Simulation summary

Calculations on RbPtO₆I [P312] with PBEsol (remark: without LO-TO splitting) yield a top zone-centre optical mode of 645 cm^-1. With MACE-MPA-0 (machine-learned potential), we obtain for CrTi₂HfN₄ [R3m] (remark: without LO-TO splitting) a top zone-centre optical mode of 546 cm^-1. Calculations on LiGeBiSe₃ [P3m1] with PBEsol (remark: without LO-TO splitting) yield a top zone-centre optical mode of 248 cm^-1. With PET-MAD-S 1.6 (machine-learned potential), we obtain for Sn₂LaPt [Cmcm] (remark: without LO-TO splitting) a top zone-centre optical mode of 156 cm^-1. With PBEsol, we obtain for MoNi₃ [Pmmm] (remark: without LO-TO splitting) a top zone-centre optical mode of 272 cm^-1. With r2SCAN, we obtain for C₁₃H₁₁Br₂N₂Sb [Cm] (at p = 2 GPa) (remark: without LO-TO splitting) a top zone-centre optical mode of 3214 cm^-1. Calculations on CuNi5Mn2 [I4/mmm] with MACE-MPA-0 (machine-learned potential) (remark: without LO-TO splitting) yield a top zone-centre optical mode of 284 cm^-1. Calculations on AgLi2IrH6 [P-3m1] with SG4 (remark: without LO-TO splitting) yield a top zone-centre optical mode of 2042 cm^-1. Calculations on YRu₂Zn₃ [P6/mmm] with HSE06 (remark: without LO-TO splitting) yield a top zone-centre optical mode of 279 cm^-1. Calculations on CeCoNiP₂ [P4/nmm] with SevenNet-l3i5 (machine-learned potential) (remark: without LO-TO splitting) yield a top zone-centre optical mode of 342 cm^-1. Calculations on wurtzite zinc sulfide [P6₃mc] (biaxially strained by +3% in the (112̄0) plane) with Stillinger-Weber (force field) (remark: without LO-TO splitting) yield a top zone-centre optical mode of 460 cm^-1. In experiments on unstrained ZnS (F-43m), the highest zone-centre phonon is 277 cm⁻¹ (Raman scattering at room temperature). With PET-OMat-S (machine-learned potential), we obtain for InGa₅B₂N₈ [R3m] (remark: without LO-TO splitting) a top zone-centre optical mode of 1120 cm^-1. With SevenNet-l3i5+D3(BJ) (machine-learned potential), we obtain for CdTe₂O₅ [C2/c] (remark: without LO-TO splitting) a top zone-centre optical mode of 750 cm^-1. With PET-OMat-S (machine-learned potential), we obtain for Fe7Pt [Pmmm] (remark: without LO-TO splitting) a top zone-centre optical mode of 292 cm^-1. With Stillinger-Weber (force field), we obtain for Zn₄S₂SeTe [P3m1] (remark: without LO-TO splitting) a top zone-centre optical mode of 446 cm^-1. With PET-OMAD-S (machine-learned potential), we obtain for Ta₅Rh [Cmmm] (remark: without LO-TO splitting) a top zone-centre optical mode of 190 cm^-1.